DFT results

crystal & space group & system & method & remark & result & measured \\
\hline
BaAuAgGe2 & I-4m2 & - & LAK & - & density of states within about 0.2 eV of the Fermi level 0.371 states/eV per atom & - \\
Mg4CuGa & I422 & - & HSE & - & density of states within about 0.2 eV of the Fermi level 0.341 states/eV per atom & - \\
LaNi2PC & Cmcm & on the lattice of LaNi2PN & AM05 & - & density of states within about 0.2 eV of the Fermi level 0.720 states/eV per atom & - \\
Ge1 Si1 Ta1 & Fdd2 & - & GAM & doubtful: it relaxed to a cell whose proportions differ from the given one's by over 8% & density of states within about 0.2 eV of the Fermi level 0.338 states/eV per atom & - \\
Sc2Ir3Zn & P-3m1 & - & HISS+SOC & - & density of states within about 0.2 eV of the Fermi level 0.243 states/eV per atom & - \\
L12 ZrIr$_{3}$ & - & using the ZrPt$_{3}$ cell parameters & GGA-PBEsol & - & density of states within about 0.2 eV of the Fermi level 0.752 states/eV per atom; mean Fermi velocity 4.865 10⁵ m/s & - \\
Pt2 Se3 Te3 Ti1 & P3m1 & - & r2SCAN+D3(BJ) & - & density of states within about 0.2 eV of the Fermi level 0.255 states/eV per atom & - \\
L12 Mn3Ge & Pm-3m & +2.4% uniaxial strain along [001] & HSE & - & density of states within about 0.2 eV of the Fermi level 0.574 states/eV per atom; spin polarisation near the Fermi level -53.96 %; largest spin moment on one atom 4.341 μB & unstrained Mn3Ge (Pm-3m): ordered moment = 0.87 μB (powder, for Mn, saturation magnetisation per Mn) \\
Hf1 N3 Nb1 Zr1 & P3m1 & biaxial ε$_{∥}$ = -0.75%, (0001) plane & rev-vdW-DF2 & - & density of states within about 0.2 eV of the Fermi level 0.347 states/eV per atom; energy relative to the unstrained cell 1.879 meV/atom; mean in-plane stress, positive in tension -3.412 GPa & - \\
SnGe5Si2 & Cmm2 & +1.5% biaxial strain in the (001) plane & GGA-PBEsol & - & density of states within about 0.2 eV of the Fermi level 0.037 states/eV per atom; energy relative to the unstrained cell 3.900 meV/atom; mean in-plane stress, positive in tension 1.737 GPa & - \\
V4Mo3W & Fmmm & - & HISS & - & density of states within about 0.2 eV of the Fermi level 0.627 states/eV per atom & - \\
Zr2AlN & R-3m & - & OFR2 & - & density of states within about 0.2 eV of the Fermi level 0.366 states/eV per atom; mean Fermi velocity 4.698 10⁵ m/s & - \\